Computed values

| Crystal | Space group | Case | Method | Remark | Result | lab value |
|---|---|---|---|---|---|---|
| cinnabar-type HgSe | P3_221 | +1% equibiaxial strain in (0001), other strain components zero | PBE+D3(BJ) | - | mean distance to the nearest neighbour 2.561 Å; shortest distance from Se to its first shell of neighbours 2.561 Å; longest distance from Se to its first shell of neighbours 2.561 Å | - |
| Mo2S3Te | Imm2 | - | LDA | doubtful: the gap is so narrow that the bands may be inverted | hole mass (harmonic mean over directions) 2.127 m_e | - |
| ZrSiC2 | P6_3mc | - | WC | - | formation energy 0.00 eV/atom | - |
| SiGe | Pmma | +3% isotropic strain within the (010) plane | PBEsol | - | energy relative to the unstrained cell 20.97 meV/atom; mean in-plane stress, positive in tension 4.996 GPa | - |
| Ti3ZrO8 | Cm | - | PBEsol | - | volume 12.6 Å³/atom | - |
| TiZrBa2O6 | P4/mmm | - | RPBE | - | calculated smallest direct gap 2.133 eV | - |
| In2GaAlO6 | P-6m2 | +3.6% biaxial strain in the (0001) plane | PBE+D3(BJ) | - | volume 12.1 Å³/atom | - |
| ilmenite-type SnZnO3 | R-3 | +1.5% isotropic strain within the (0001) plane | PET-OMat-S (machine-learned potential) | - | volume 12.1 Å³/atom | - |
| In3AsSb2 | P3m1 | - | r2SCAN+D3(BJ)-ATM | - | calculated band gap 0.00 eV | - |
| Ga4AlP2As3 | R3m | - | PET-OMat-S (machine-learned potential) | - | shear modulus (Hill average) 41.72 GPa; Young's modulus (Hill average) 103.4 GPa; elastic constant C11 128.2 GPa; elastic constant C12 38.45 GPa; elastic constant C13 30.57 GPa; elastic constant C33 138.7 GPa | - |
| LiCs2SbCl6 | P4/mmm | 67% unlike-species pairs, P4/mmm ordering | PBE+D3 | - | volume 30.9 Å³/atom | - |
| GaMo4CP2 | P-3m1 | - | SevenNet-0 (machine-learned potential) | - | formation energy -0.36 eV/atom | - |
| CaLiBi | P4/nmm | - | RPBE+D3 | - | volume 26.9 Å³/atom | - |
| PdPtSi2 | Pmc2_1 | under +4.5% shear between [010] and [100] | WC | - | density of states within about 0.2 eV of the Fermi level 0.265 states/eV per atom | - |
| Ge3Si | P3m1 | - | PBE0 | - | calculated smallest direct gap 1.577 eV | - |
| cubic GaP | - | - | LAK | - | Poisson's ratio (Hill average) 0.216; Vickers hardness (empirical estimate) 8.429 GPa; longitudinal speed of sound in a polycrystal 6.222 km/s; transverse speed of sound in a polycrystal 3.746 km/s; elastic Debye temperature 446.9 K | Poisson's ratio 0.31 (single crystal), Knoop hardness 945 kgf/mm² (sphalerite, 25 g load), longitudinal speed of sound 6.32 km/s (298 K), transverse speed of sound 3.75 km/s, Debye temperature 456 K (zincblende) |
| MnP-type NiSi | Pnma | under +6.75% shear between [010] and [100] | LDA | - | mean distance to the nearest neighbour 2.240 Å; shortest distance from Si to its first shell of neighbours 2.240 Å; longest distance from Si to its first shell of neighbours 2.700 Å | - |
| GeSi3 | P3m1 | -3% isotropic strain within the (0001) plane | GW (G₀W₀@PBE) | - | calculated smallest direct gap 1.636 eV | - |
| In2NaSr | Fm-3m | uniaxial strain ε = -2.4% along [110] | PBE | - | density of states within about 0.2 eV of the Fermi level 0.524 states/eV per atom; mean Fermi velocity 7.609 10⁵ m/s; energy relative to the unstrained cell 1.054 meV/atom; uniaxial stress, positive in tension -0.364 GPa | - |
| marcasite-type FeSe2 | - | - | PBE | - | calculated band gap 0.33 eV | band gap 0.9 eV |
| ScBSe3 | I-4m2 | +3% biaxial strain in the (001) plane | r2SCAN | doubtful | density of states within about 0.2 eV of the Fermi level 0.147 states/eV per atom | - |
| ZnCd3S4 | P-43m | +0.5% isotropic strain within the (001) plane | Stillinger-Weber (force field) | - | energy relative to the unstrained cell 0.452 meV/atom; mean in-plane stress, positive in tension 0.596 GPa | - |
| wurtzite InAs | P6_3mc | +1% isotropic strain within the (0001) plane | PBE | - | energy relative to the unstrained cell 1.885 meV/atom; mean in-plane stress, positive in tension 1.024 GPa | - |
| rock-salt MoC | - | - | PBE | - | density 8.601 g/cm³; mean distance to the nearest neighbour 2.184 Å; lattice constant a 4.369 Å; mean distance from the Mo site to its 6 nearest neighbours 2.184 Å | density 9.15 g/cm³ (fcc), a = 4.27 Å (α, fcc) |
| RuHfSr2O6 | I4/m | +2% isotropic strain within the (100) plane | PBE | - | volume 13.4 Å³/atom | - |
| rock-salt ZrS | Fm-3m | - | r2SCAN | - | volume 17.8 Å³/atom | ZrS (P4/nmm): volume 19.88 Å³/atom (diffraction) |
| Zn2PI | - | 2D form | PBE0@PBE | - | calculated smallest direct gap 2.833 eV | - |
| Mn2P2S3Se3 | Cm | -1.5% biaxial strain in the (001) plane | PBE0 | doubtful: the step to a band edge, which was taken from another method's bands, may not hold here | calculated band gap 2.99 eV | - |
| La2BiAlO6 | I4/m | - | BLYP | doubtful: it includes the strain energy of another functional's geometry | formation energy -2.72 eV/atom | - |
| GaAl3S6 | Cm | - | PBEsol | - | formation energy -0.97 eV/atom | - |
| Sn3SiGe5C9 | P31m | - | PBEsol | - | electron effective mass 0.32 m_e | - |
| NbZrHfN3 | P3m1 | +1.5% isotropic strain within the (0001) plane | PBE | - | density of states within about 0.2 eV of the Fermi level 0.363 states/eV per atom; energy relative to the unstrained cell 6.918 meV/atom; mean in-plane stress, positive in tension 6.247 GPa | - |